Computed values

r2SCAN meta-GGA run on HfNb2C2 (Immm) finished: total magnetic moment per atom = 0.0 Bohr magnetons per atom
r2SCAN meta-GGA run on K4Mo2O6S2·3H2O (C2/c, No. 15) finished: cell volume per atom = 16 Å^3/atom
r2SCAN meta-GGA run on LaNiPdP2 (P4/nmm, No. 129) finished: shear modulus = 66 GPa, Young modulus = 171 GPa
an estimate of Ce³⁺'s light (PBEsol ΔSCF and a learned potential's force constants) run on K2GdBr5 (Pnma, No. 62) finished: estimated Stokes shift of the Ce³⁺ emission = 0.12 eV, predicted full width at half maximum of each of the two Ce³⁺ emission sub-bands at room temperature = 131 meV
r2SCAN meta-GGA run on Bi2O3 (C2, No. 5) finished: ΔEf = -1.2 eV atom⁻¹; vs lab value: Bi2O3 (P21/c): formation enthalpy -577 kJ/mol (298 K)
r²SCAN+rVV10, against HSE06's band edges run on AgCdBeAlS4 (I-4, No. 82), silver-site palladium (Pd_{Ag}) finished: donor ionisation energy (EC − ED) = 2.44 eV, acceptor CTL w.r.t. VBM = 2.14 eV, ionization energy of the deepest defect level, measured from the nearer band edge = 1.01 eV, acceptor PL peak energy = 1.73 eV, classical energy barrier to non-radiative capture at the defect = 1.80 eV
r²SCAN+rVV10 run on Na2ZnSe2 (Ibam, No. 72) finished: crystal density = 3.87 g/cm³, energy above the lowest-energy combination of other phases = 8 meV per atom, energy of cohesion = 2.97 eV atom⁻¹
r2SCAN meta-GGA run on ScFe4Si2 (Pnnm) finished: crystal density = 5.84 g/cm³, energy of cohesion = 4.96 eV atom⁻¹, N(EF) = 0.493 per eV per atom
r2SCAN meta-GGA run on Hf13Mo3N16 (R3m, No. 160) finished: ΔEf = -1.6 eV atom⁻¹
r2SCAN meta-GGA run on (311) HfNi5 surface (F-43m, No. 216) finished: surface energy γ = 2.5 J/m²
r²SCAN+rVV10 run on ordered Ba0.5Sr0.5Be2N2 (P4/mmm, No. 123) finished: ΔEf = -1.2 eV atom⁻¹
the RPA on parting layers (on PBEsol's orbitals, with r²SCAN+rVV10's spacing and relaxation) run on GeH2TeO6 (P1) finished: E_exf (RPA) = 36.1 meV Å⁻²
DD-r²SCANH with spin-orbit coupling run on Zr(TeO3)2 (P21/c) finished: difference between the lowest direct and fundamental band gaps (E_dir − Eg) in DD-r2SCANH = 0.00 eV
r2SCAN meta-GGA run on Lu3Y3Ni2 (Pmc2_1, No. 26) finished: ΔEf = -0.2 eV atom⁻¹
r2SCAN meta-GGA run on L12 TaCo3 (Pm-3m), dilute Cu solute finished: enthalpy of solution of Cu = 0.16 eV, heat of solution of copper at its solubility limit = 0.16 eV, Cu solute misfit volume ΔV = 0.9 Å3, heat of solution at saturation minus that from the element = 0.00 eV
r2SCAN meta-GGA run on NbP2 (C2/m) finished: crystal density = 5.33 g/cm³, energy above the lowest-energy combination of other phases = -26 meV per atom, energy of cohesion = 5.17 eV atom⁻¹, N(EF) = 0.04 per eV per atom; vs lab value: density 5.392 g/cm³ (X-ray)